Simulation summary

HSEsol gives the (001) facet of orthorhombic Nb8Fe (Fmmm) (slab thickness = 6.8 Å) a calculated E_gap of 0.00 eV.
mTASK gives the (100) facet of orthorhombic BeCdSe2 (Pmn2_1) (slab thickness = 9.7 Å) a calculated E_gap of 3.56 eV.
hybrid DFT (HSE06) gives the (100) surface of Cu2InAlS2Se2 (C2) (13.8 Å film) a calculated E_gap of 1.97 eV.
HSE12 gives the (11-20) surface of SrZnBiH (P3m1) (11.2 Å film) a calculated E_gap of 1.92 eV.
DFT (PBEsol) predicts that the (100) facet of tetragonal NpRh2Ge2 (I4/mmm) (slab thickness = 4.0 Å) has a calculated E_gap of 0.00 eV.
DFT (PBEsol) predicts that the (110) facet of monoclinic Ba2V2O7 (C2/m) (slab thickness = 6.2 Å) has a calculated E_gap of 3.23 eV. In the lab, bulk Ba2V2O7 (P-1) shows a band gap of 3.09 eV (powder, UV-visible absorption edge).
HSEsol predicts that the (100) facet of tetragonal LaSnO (P4/nmm) (slab thickness = 6.1 Å) has a calculated E_gap of 0.00 eV.
DD-r2SCANH gives rhombohedral Cu3VSSe3 (R3m) a calculated E_gap of 1.93 eV.
sX-LDA predicts that monoclinic Pb2HgO2Cl2 (C2/m) has a calculated E_gap of 3.09 eV.
DFT (PBEsol) predicts that the (100) facet of orthorhombic CoNi3Cu2 (Pmn2_1) (slab thickness = 7.4 Å) has a calculated E_gap of 0.00 eV.
hybrid DFT (HSE06) gives the (110) surface of CuAl8 (I4/mmm) (11.9 Å film) a calculated E_gap of 0.00 eV.
hybrid DFT (HSE06) gives Ta2Mo (P4/mmm) a calculated E_gap of 0.00 eV.
HISS gives the (001) facet of monoclinic Ta2Pt4Ni3 (C2/m) (slab thickness = 7.5 Å) a calculated E_gap of 0.00 eV.
hybrid DFT (HSE06) predicts that the (110) facet of tetragonal Y5PdTe4 (I4/m) (slab thickness = 13.4 Å) has a calculated E_gap of 0.00 eV.
HSE12 gives a sheet of PdGeS3 (Cmc21) (1 layer) a calculated E_gap of 2.27 eV.
HISS gives tetragonal Sr2AlO4 (I4/mmm) a calculated E_gap of 0.00 eV.
r2SCAN+rVV10 predicts that monoclinic Hf3SSe3Te2 (Cm) has a calculated E_gap of 0.15 eV.
HISS gives the (110) facet of monoclinic La2NSeF (C2/m) (slab thickness = 11.4 Å) a calculated E_gap of 3.32 eV.
HSE12s predicts that a sheet of trigonal ScInSnF6 (P3) (layer count 2) has a calculated E_gap of 3.11 eV.
DFT (r2SCAN) gives the (11-20) facet of hexagonal FrYO2 (P6_3/mmc) (slab thickness = 3.5 Å) a calculated E_gap of 2.94 eV.
HSEsol predicts that the (110) surface of Zr3ZnN (Cmcm) (12.7 Å film) has a calculated E_gap of 0.00 eV.
evGW0@r2SCAN gives Cs4Rb4TeSe3 (I4mm) a calculated E_gap of 3.18 eV.
DFT (r2SCAN) predicts that a (010) film of Pb3Sn2Se5 (about 9 Å thick ({100} on the underlying cubic axes), with Zn for the outermost Sn) has a calculated E_gap of 0.57 eV.
DFT (PBEsol) gives a (0001) film of NbNi3 (about 13 Å thick, with vanadium in place of the outermost niobium) a calculated E_gap of 0.00 eV.